{"formula": "Ti4CrN5", "sg": "Immm", "xc": "SevenNet-0 (machine-learned potential)", "bulk modulus B [GPa]": 278}
{"formula": "LiAgMgTe2", "sg": "No. 12", "xc": "DFT-PBEsol", "average distance from the Mg site to its 6 nearest neighbors [Å]": 2.915}
{"formula": "ScTaO4", "sg": "No. 36", "xc": "SevenNet-l3i5 (machine-learned potential)", "softest optical mode frequency at q = 0 (negative if unstable) [cm⁻¹]": 28.49}
{"formula": "Li2GeWO6", "sg": "No. 83", "xc": "DFT (r2SCAN)", "remark": "doubtful: it includes the strain energy of another functional's geometry", "enthalpy of formation [eV atom⁻¹]": -2.1}
{"formula": "CdSiSe2", "sg": "No. 187", "xc": "r2SCAN+rVV10", "remark": "doubtful", "average DOS within approximately ±0.2 eV of the Fermi level [states/eV per atom]": 0.061}
{"formula": "MnFeNi6", "sg": "No. 123", "case": "(100) in-plane biaxial strain of +1.5%", "xc": "DFT-PBE", "average DOS within approximately ±0.2 eV of the Fermi level [states/eV per atom]": 0.711, "spin polarisation near the Fermi level [%]": -43.48, "highest spin magnetic moment among all atomic sites [μ_B]": 3.311, "total energy per atom referenced to zero strain [meV atom⁻¹]": 3.376}
{"formula": "HfSnTe4", "sg": "No. 164", "xc": "PBE+D3(BJ)", "bulk modulus B [GPa]": 31}
{"formula": "Cu2PbGeS4", "sg": "No. 82", "case": "(001) in-plane biaxial strain of -1.2%", "xc": "hybrid DFT (HSE06)", "calculated energy gap [eV]": 1.4, "measured": "unstrained Cu2PbGeS4 (phase not stated): band gap 1.55 eV (trigonal)"}
{"formula": "CdF2", "case": "atomically thin sheet, uniaxial strain εxx = +0.8%, x ∥ shortest lattice vector", "xc": "DFT (r2SCAN)", "electron effective mass m* [m_0]": 0.54}
{"formula": "rutile-type ZrO2", "sg": "P42/mnm", "case": "+2.4% biaxial strain in the (001) plane", "xc": "rigid-ion Morse (force field)", "V/N [A^3/atom]": 13, "measured": "unstrained ZrO2 (P21/c): volume 11.70 Å³/atom (diffraction)"}
{"formula": "Hg2SeTe", "sg": "No. 160", "xc": "MACE-MPA-0 (machine-learned potential)", "softest optical mode frequency at q = 0 (negative if unstable) [cm⁻¹]": 24.03}
{"formula": "hexagonal WO3", "sg": "No. 191", "case": "at a pressure of 20 GPa", "xc": "DFT-PBEsol", "V/N [A^3/atom]": 14, "measured": "WO3 (P6/mmm) at ambient pressure: volume 14.99 Å³/atom (diffraction)"}
{"formula": "BaAl2ZrO6", "sg": "R32", "xc": "DFT-PBE", "electron effective mass m* [m_0]": 0.87}
{"formula": "FePt2Ni", "sg": "No. 123", "case": "sheared by +2.25% between the [100] and [001] axes", "xc": "DFT (LDA)", "net magnetization [μB/atom]": 1.1}
{"formula": "hexagonal NiSe", "sg": "P63/mmc", "xc": "BLYP", "V/N [A^3/atom]": 17, "measured": "volume 15.51 Å³/atom (diffraction)"}
{"formula": "GeSc2S4", "sg": "I-4m2", "xc": "DFT-PBEsol", "remark": "doubtful: the gap is so narrow that the bands may be inverted", "electron effective mass m* [m_0]": 0.43}